DFT results

HSE gives the In₂Ga₂P₃As(010) surface in Cm (thickness t = 6.0 Å) a ⟨d_NN⟩ of 2.400 angstrom, a film thickness (nucleus to nucleus) of 4.530 angstrom and a shortest interatomic distance of 2.304 angstrom.
LDA predicts that Ga₁₀Al₆PSe₁₃S₂ in P3m1 (mid pair) (remark: doubtful: it includes the strain energy of another functional's geometry) has a defect–defect interaction energy (negative if attractive) of -0.498 eV.
GGA-PBEsol gives the W(Mo) defect in a sheet of Cu₂MoSe₄ (1 in every 4 substituted) a VBM depth below vacuum of 5.21 eV.
r²SCAN gives a neutral Te vacancy (next to 2 Pb and 4 Sn) in PbSnSTe in P-1 (32-atom cell, from the pure elements) (remark: doubtful) a formation energy E_f of 1.84 eV.
PET-OMat-S (machine-learned potential) gives HfAuAl in P63/mmc a V/N of 18.1 Å³/atom.
vdW-DF2 predicts that the Ag₇Cu₂(101̄1) surface in R3̄ (thickness t = 8.3 Å) (remark: doubtful: it includes the strain energy of another functional's geometry) has a surface energy γ of 0.80 J/m^2.
r²SCAN predicts that Sb substituting for As in Hf4C2AsS in P-6m2 (1 in 4) has a DOS near E_F (about ±0.4 eV) of 0.312 states/eV per atom.
HSE gives an ultrathin sheet of Ag₂TcBr₆ (remark: doubtful: the cells may differ in a second way, such as a distortion that only some of them made, so their differences needn't come from the stated change) a work function Φ of 6.56 eV.
GGA-PBEsol predicts that the neutral V(Sr) defect in SrBiAs in Cmcm (supercell size: 30 atoms) (remark: doubtful) has a DOS near E_F (about ±0.4 eV) of 0.385 states/eV per atom.
rVV10 predicts that Ga₅Al₃TeSe₇ in P3m1 has a formation energy per atom of -0.58 eV/atom.
r²SCAN0 gives Hf₂Sn₂S₅Se₃ in Pm a calculated max. energy gap near E_F of 2.230 eV and a calculated gap between the highest occupied and lowest unoccupied levels of 2.230 eV.
HSE03+SOC predicts that TaTe₂ in R3m has a calculated energy gap of 0.00 eV. Experiment gives TaTe2 (C2/m) a band gap of 0 eV (metallic, no gap).
HSE predicts that P substituting for S in Al2SSe2 in I41md (1 in 6) has a calculated max. energy gap near E_F of 1.655 eV, a calculated gap between the highest occupied and lowest unoccupied levels of 1.655 eV, a net spin magnetic moment per cell of 1 Bohr magnetons and a maximum spin magnetic moment on a single atom of 0.463 Bohr magnetons.
r²SCAN predicts that the neutral V(Pt) defect (13-fold site) in Ba₃Pt₇B₂ in C2/m (supercell size: 36 atoms) has a DOS near E_F (about ±0.4 eV) of 0.287 states/eV per atom.
GW (G₀W₀@r²SCAN) predicts that SrO₂ in Immm has a calculated direct gap E_g,dir of 5.269 eV.
optPBE-vdW predicts that the Cd(In) defect (6-fold site) in NiIn₃ in P4₂/mnm (1 in every 24 substituted) (remark: doubtful: it includes the strain energy of another functional's geometry) has a substitutional energy of -0.14 eV.
r²SCAN predicts that WIrRh₃Ni₃ in P4̄m2 has a magnetic moment per atom of 0.43 μ_B/atom.
GGA-PBEsol predicts that the YRhPdZn(110) surface in F4̄3m (thickness t = 9.1 Å) (remark: doubtful) has a DOS near E_F (about ±0.2 eV) of 0.482 states/eV per atom.
r²SCAN predicts that the Li(Zn) defect in a sheet of ZnMoO₄ (1 in every 6 substituted) (remark: doubtful) has a net spin magnetic moment per cell of 1 Bohr magnetons.
GGA-PBEsol gives the N(O) defect (next to 2 Mn and 1 Pd) in a sheet of MnPdO₄ (1 in every 24 substituted) (remark: not the ground state; doubtful) a conduction band minimum below the vacuum level of 6.78 eV.
HSE predicts that the HfPdCu(110) surface in P4/mmm (thickness t = 9.5 Å) has a DOS near E_F (about ±0.2 eV) of 0.402 states/eV per atom.
r²SCAN gives the S(As) defect in In₃AlAsSb₃ in Amm2 (1 in every 4 substituted) a substitutional energy of 0.06 eV.
r²SCAN+rVV10 gives the neutral Hᵢ defect in AlBr₄ in P1̄ (supercell size: 30 atoms) a net spin magnetic moment per cell of 1 Bohr magnetons and a maximum spin magnetic moment on a single atom of 0.805 Bohr magnetons.
r²SCAN+rVV10+SOC gives the Ta₅RhPt₄(101) surface in P4/mmm (thickness t = 11.1 Å) (remark: doubtful: it includes the strain energy of another functional's geometry) a surface energy γ of 3.33 J/m^2.
r²SCAN gives TaNb₃Ru₂ in Amm2 a VRH shear modulus G of 67.35 GPa, a Young's modulus (Voigt–Reuss–Hill average) of 184.2 GPa, a ΔE_mix vs. I4/mmm Ta₂Ru and I4/mmm Nb₂Ru of -1.347 meV/atom, a ν_H of 0.367, an aggregate compressional wave velocity V_P of 5.386 km s⁻¹ and a v_t (polycrystal) of 2.465 km s⁻¹.
r²SCAN predicts that Cu substituting for Ir in W2Ru5Ir in I4/mmm (1 in 4) has a DOS near E_F (about ±0.4 eV) of 0.753 states/eV per atom.
HSE gives the neutral V(Pd) defect in PdTe₂ in Pnma (tellurium-rich, 24 atoms/cell) (remark: doubtful: it includes the strain energy of another functional's geometry) a formation energy E_f of 0.77 eV.
r²SCAN predicts that Y3Sb2S in P-3m1 has a cell length a of 4.238 angstrom, a unit-cell edge length c of 10.36 angstrom, a D_calc of 5.590 g cm⁻³, a ⟨d_NN⟩ of 2.968 angstrom and a shortest interatomic distance of 2.887 angstrom.
HSE gives Ba₄Sn₃GeO₁₂ in P1 a formation energy per atom of -2.22 eV/atom.
BEEF-vdW gives the Fe(Mn) defect in MnIr₂Co in P4/mmm (1 in every 8 substituted) (remark: doubtful: it includes the strain energy of another functional's geometry) a substitutional energy of 0.35 eV.
r²SCAN predicts that the Zn(Al) defect in Hf₄AlGe₇ in C2 (1 in every 4 substituted) has a DOS near E_F (about ±0.4 eV) of 0.217 states/eV per atom.
r²SCAN gives the neutral V(Mn) defect in Mn₂FeB₂ in P4/mbm (40-atom simulation cell, with respect to the elemental phases) a formation energy E_f of 3.09 eV.